{"formula": "tetragonal CuP₂U", "sg": "I4/mmm, No. 139", "case": "+1.5% biaxial strain in the (001) plane", "xc": "PET-OMat-S (machine-learned potential)", "strain energy per atom [meV atom⁻¹]": 4.550, "average in-plane stress (tensile positive) [GPa]": 2.705}
{"formula": "orthorhombic BaNiO₅Yb₂", "sg": "Immm, No. 71", "case": "-0.75% uniaxial strain along [001]", "xc": "HSE06", "remark": "4f moments left out", "largest single-site spin moment (m_max) [Bohr magnetons]": 1.698, "strain energy per atom [meV atom⁻¹]": 0.510, "applied uniaxial stress (σ > 0 for tension) [GPa]": -1.564}
{"formula": "tetragonal CrTi₂Zn", "sg": "P4/mmm, No. 123", "xc": "SCAN", "volume per atom [A^3/atom]": 14.5}
{"formula": "BaCdS2O8", "sg": "R-3", "xc": "HSE06", "calculated lowest direct bandgap [eV]": 6.707}
{"formula": "tetragonal CoGeLa", "sg": "P4/nmm, No. 129", "xc": "r2SCAN", "remark": "doubtful: it relaxed to a cell whose proportions differ from the given one's by over 8%", "volume per atom [A^3/atom]": 21.1, "observed": "volume 20.60 Å³/atom (diffraction)"}
{"formula": "orthorhombic CdHgS₂", "sg": "Pna2₁, No. 33", "xc": "HSE06", "longest Hg–neighbour distance in the first coordination sphere [Å]": 2.570}
{"formula": "Pb2SeTe", "sg": "R-3m", "xc": "RPA@r2SCAN", "ΔE relative to the P4/mmm configuration [meV atom⁻¹]": -33.70}
{"formula": "orthorhombic IrPTe", "sg": "Pmn2₁, No. 31", "xc": "WC", "calculated lowest direct bandgap [eV]": 1.131}
{"formula": "rhombohedral Ba₂PdSe", "sg": "R-3m, No. 166", "xc": "HSE06", "calculated band gap [eV]": 1.15}
{"formula": "AgAl4", "sg": "R-3m", "case": "-2.4% uniaxial strain along [1-100]", "xc": "PET-OMat-S (machine-learned potential)", "strain energy per atom [meV atom⁻¹]": 2.046, "applied uniaxial stress (σ > 0 for tension) [GPa]": -1.665}
{"formula": "monoclinic C₂₂H₁₈B₂", "sg": "P2₁/c, No. 14", "case": "at 2 GPa", "xc": "vdW-DF2", "electron band mass [m₀]": 1.67}
{"formula": "monoclinic I₃N₃W₂", "sg": "Pm, No. 6", "xc": "HSEsol", "calculated band gap [eV]": 0.00}
{"formula": "tetragonal As₄In₂PbZn", "sg": "I-42m, No. 121", "xc": "HSE06", "formation energy [eV/atom]": -0.24}
{"formula": "monoclinic CoSi₂Zr₂", "sg": "C2/m, No. 12", "xc": "r2SCAN", "volume per atom [A^3/atom]": 15.9}
{"formula": "CaAuSb", "sg": "P63mc", "case": "+0.8% biaxial strain in the (10-10) plane", "xc": "PBEsol", "remark": "doubtful: the average over energy may be far from the value at the Fermi level itself, and can even change the other way", "DOS near E_F (about ±0.2 eV) [states/eV per atom]": 0.056}
{"formula": "LaPt4Ag", "sg": "F-43m", "xc": "HSE06", "minimum optical phonon frequency ω_min at the Γ point (imaginary modes negative) [cm-1]": 68.76}